Simulation summary

1. R8 Si (R-3), +2% biaxial strain in the (0001) plane: PBEsol V/N 19 Å³/atom [lab value: unstrained Si (Fd-3m): volume 20.02 Å³/atom (diffraction)]
2. α-Ga2O3 (R-3c), at 3 GPa: PBE V/N 10 Å³/atom [lab value: Ga2O3 (C2/m) at ambient pressure: volume 10.44 Å³/atom (273 K, diffraction)]
3. MoS₂ (molybdenum(IV) sulfide), two-dimensional crystal, biaxial in-plane strain ε = +2.4%: RPBE reciprocal of the direction-averaged inverse hole effective mass 1.543 m_e, energy relative to the unstrained structure 16.31 meV atom⁻¹, mean in-plane 2D stress (positive = tensile) 3.482 N/m
4. linnaeite (tricobalt tetrasulfide), biaxial ε∥ = -2%, (001) plane: PBE electronic density of states near the Fermi level (within about 0.4 eV) 0.636 states/eV per atom, energy relative to the unstrained structure 7.802 meV atom⁻¹, half-trace of the in-plane stress tensor (compression negative) -4.477 GPa
5. ZrTiS4 (P-4m2), at 8 GPa: RPBE calculated lowest direct band-gap energy E_dir 0.370 eV
6. Nb1 S4 Ta1 (P-6m2), biaxial ε∥ = +2.4%, (0001) plane: rev-vdW-DF2 V/N 20 Å³/atom
7. TiCrC (P3m1): PBE net spin moment 0.2 μB per atom
8. C2 Hg1 Pb1 Ti4 (P-6m2), biaxial ε∥ = +0.5%, (11-20) plane: PBEsol electronic density of states near the Fermi level (within about 0.2 eV) 0.411 states/eV per atom, energy relative to the unstrained structure 0.675 meV atom⁻¹, half-trace of the in-plane stress tensor (compression negative) 1.460 GPa
9. Co4Al3Si (R3), +1.6% biaxial strain in the (0001) plane: SevenNet-l3i5 (machine-learned potential) energy relative to the unstrained structure 5.431 meV atom⁻¹, half-trace of the in-plane stress tensor (compression negative) 4.460 GPa
10. Br1 Cl5 Na6 (Cmmm), biaxial ε∥ = -1%, (010) plane: r2SCAN electron effective mass 0.40 m_e
11. I1 K3 S1 (R3): PBE+D3(BJ) electron effective mass 0.36 m_e
12. O5 Ti4 (I4/m), at 3 gigapascals: revPBE electronic density of states near the Fermi level (within about 0.2 eV) 0.440 states/eV per atom
13. Ag1 F6 K2 Mn1 (Fm-3m): PBEsol density 3.855 g/cm^3, mean distance to the closest neighbouring atom 2.189 Å, cell parameter a 8.489 Å, ⟨dNN⟩ (Mn site, 6-fold coordination) 1.938 Å
14. ScInGa2O6 (R3), on the lattice of ScAl2InO6: PBE electron effective mass 0.33 m_e
15. Re1 S2 Te2 V1 (P-6m2): LDA (VWN) electronic density of states near the Fermi level (within about 0.2 eV) 0.508 states/eV per atom
16. Ag1 Ni1 Pd1 Sn1 (P3m1): PBEsol (remark: doubtful) electronic density of states near the Fermi level (within about 0.2 eV) 0.634 states/eV per atom
17. As3 Ga1 In2 (Imm2): PET-OMAD-S+D3(BJ) (machine-learned potential) (remark: without LO-TO splitting) highest optical phonon frequency at Γ 257 cm⁻¹
18. NaScZn4P4 (P2/m): PW91 (remark: doubtful: it includes the strain energy of another functional's geometry) E_f -0.5 eV per atom
19. Zr2TaMoC4 (C2/m), +1.5% biaxial strain in the (100) plane: r2SCAN d_max from C to its first coordination shell 2.340 Å, out-of-plane strain ε⊥ for the (100) orientation -0.924 %
20. Bi (bismuth), two-dimensional crystal: PET-OMAD-S (machine-learned potential) average in-plane Young's modulus Y2D 30.97 N/m
21. zinc-blende cadmium(II) sulfide: r2SCAN V/N 25 Å³/atom [lab value: volume 24.81 Å³/atom (diffraction)]
22. In2 P1 Sb1 (R3m): SevenNet-l3i5 (machine-learned potential) V/N 32 Å³/atom
23. Hg3 Se2 Te3 Zn2 (R3m), ε_[11-20] = -2.4%, uniaxial: PBE unit cell dimension c 55.06 Å, density 6.803 g/cm^3, mean distance to the closest neighbouring atom 2.662 Å, shortest Se nearest-neighbour distance 2.483 Å, d_max from Se to its first coordination shell 2.726 Å, average lateral strain 0.778 %
24. C3 N1 Sc5 (P6₃mc): PBEsol cell parameter a 3.708 Å, unit cell dimension c 22.93 Å, density 3.344 g/cm^3, mean distance to the closest neighbouring atom 2.130 Å, shortest Sc nearest-neighbour distance 2.059 Å, d_max from Sc to its first coordination shell 2.309 Å
25. CdZnTe2 (P-4m2), +1.6% uniaxial strain along [001], other dimensions held: PET-MAD-S 1.6 (machine-learned potential) energy relative to the unstrained structure 1.568 meV atom⁻¹, uniaxial stress (tension positive) 0.973 GPa
26. hcp metallic rhodium (P6₃/mmc), ε_[0001] = +0.5%, uniaxial: PET-OMAD-S (machine-learned potential) V/N 13 Å³/atom [lab value: unstrained Rh (Fm-3m): volume 13.75 Å³/atom (diffraction)]
27. Al3 As1 N1 P1 (P3m1), ε_[0001] = +0.75%, uniaxial: PBE cell parameter a 3.679 Å, unit cell dimension c 9.239 Å, density 3.080 g/cm^3, mean distance to the closest neighbouring atom 2.165 Å, shortest Al nearest-neighbour distance 1.901 Å, d_max from Al to its first coordination shell 2.468 Å
28. Cd2 Mg1 O4 Sn1 (P4mm), at 10 gigapascals: PBE (V − V0)/V0 -15.08 %
29. gamma′-Cu₃Al: SevenNet-0 (machine-learned potential) E_f -0.2 eV per atom [lab value: Cu3Al (phase not stated): formation enthalpy -16.8 kcal/mol, or -0.182 eV/atom (298 K)]
30. Ag1 Au1 In1 Pd1 (R-3m): r2SCAN (remark: doubtful: it includes the strain energy of another functional's geometry) E_f -0.2 eV per atom
31. Ge4 S1 Se1 Te2, two-dimensional crystal: PBE (remark: doubtful) valence band maximum below the vacuum level 4.4 eV
32. Cd1 S1 Se1 Sn1 (Pm), same cell size and shape as SnGeSSe: rev-vdW-DF2 mean distance to the closest neighbouring atom 2.675 Å, ⟨dNN⟩ (Cd site, 3-fold coordination) 2.681 Å